Compound  Space group  Theory  Remark  Result  experiment
HfLa2SeS4  Pmc21, No. 26  r2SCAN+rVV10  -  ΔEf -2.24 eV per atom  -
chalcopyrite silver gallium diselenide  I-42d, No. 122  r2SCAN+D4  -  volume per atom 24.5 Å³ per atom  volume = 24.26 Å³/atom (diffraction)
Sn2MgCaBa2  P-4m2, No. 115  r²SCAN  -  volume per atom 36.0 Å³ per atom  -
Pb2GeSiO6  P21/m  r²SCAN  -  net magnetization 0.00 μ_B/atom  -
Gd5Ba2H12  I4/mmm, No. 139  r²SCAN  -  crystallographic density Dx 5.95 g/cc; E_hull (compound itself excluded from the hull) 33 meV atom⁻¹; cohesive energy of the solid 3.40 eV per atom; N(EF) 0.28 per eV per atom  -
scheelite-type ZnSrF4  -  r2SCAN+rVV10  -  crystallographic density Dx 4.49 g/cc; E_hull (compound itself excluded from the hull) 22 meV atom⁻¹; cohesive energy of the solid 4.63 eV per atom  -
Ba2KTe2  P4/nmm, No. 129  r2SCAN+rVV10  -  ΔEf -1.63 eV per atom  -
V2CrO6  Pc, No. 7  r2SCAN+U  -  computed lowest direct bandgap 0.70 eV  -
VSiF6  Fm-3m  r2SCAN+U  the magnetic order is undecided  site magnetic moment (max.) 2.31 μ_B; saturation magnetisation μ_0M_s 0.00 T; E(lowest non-FM order) − E(FM) -0.5 meV per magnetic atom  -
Gd3AuN  Pm-3m  r²SCAN  -  K0 93 GPa  -
BiPb2Eu3Li3  P-6m2, No. 187  r²SCAN  -  ΔEf -0.71 eV per atom  -
CaCu2TeBr2  P-3m1  HSEsol  -  ΔEf -1.20 eV per atom  -
Pb2Cl3F  Fmm2  HSE06  -  computed lowest direct bandgap 4.37 eV; crystallographic density Dx 5.38 g/cc  -
U2GeN2  I4/mmm, No. 139  PBE  -  ΔEf -1.04 eV per atom  -
Ta3CP  P63mc  r²SCAN  -  ΔEf -0.72 eV per atom  -
Ca2C6S  R-3m, No. 166  r2SCAN+rVV10  -  computed band gap Eg 0.00 eV  -